DFT results

HSEsol gives RuRhZnSn (space group F-43m) (remark: doubtful: differences from other cells or methods may come from unequal k-meshes, smearings or other settings; without LO-TO splitting) an ω_max(Γ) of 219 cm⁻¹.
r2SCAN+SOC predicts that MgZrRh (space group P4/nmm) has a N(E) within ~0.2 eV of EF of 0.509 states/eV per atom.
HSE06 predicts that trigonal PtPd₂ (space group P3̄m1) (biaxially strained by +2% in the (0001) plane) has a calculated electronic band gap of 0.00 eV.
r²SCAN predicts that BaLaAg2Sb2 (space group P-3m1) has a D_calc of 6.903 g/cc, an average nearest-neighbor distance ⟨dNN⟩ of 3.003 Å, a unit-cell parameter a of 4.771 Å, a lattice parameter c of 8.977 Å and a mean bond length between the Ag site and its 3 nearest neighbours of 2.767 Å.
optB88-vdW predicts that orthorhombic CdSn₃O₄ (space group Pmm2) (remark: doubtful: it includes the strain energy of another functional's geometry) has a ΔEf of -1.36 eV per atom.
LDA predicts that trigonal TiMo₂Si₂C₅ (space group P3m1) has a calculated electronic band gap of 0.00 eV.
BLYP gives rhombohedral Ca₂AuO₂Br (space group R3̄m) a me* of 0.64 m_e.
HISS predicts that Na2MnSnCl6 (space group R3) has a calculated electronic band gap of 4.38 eV.
DD-r2SCANH gives cubic Rb₂PtBr₆ (space group Fm3̄m) (using the Rb₂PtCl₆ cell parameters) a calculated minimum direct energy gap of 2.647 eV.
PET-OMat-S (machine-learned potential) predicts that trigonal In₅AlSb₃As₃ (space group P3m1) (remark: without LO-TO splitting) has an ω_max(Γ) of 328 cm⁻¹.
In experiments on unstrained SrFeO3 (cubic perovskite, Pm-3m), the highest zone-centre phonon is 559 cm⁻¹ (300 K, far-infrared ellipsometry). HISS predicts that cubic SrFeO₃ (uniaxially strained by +4.5% along [001], zero transverse strain) (remark: without LO-TO splitting) has an ω_max(Γ) of 530 cm⁻¹.
r²SCAN predicts that La4CuIn3 (space group Pmm2) (+1% uniaxial strain along [010], other dimensions held) (remark: without LO-TO splitting) has an ω_max(Γ) of 161 cm⁻¹.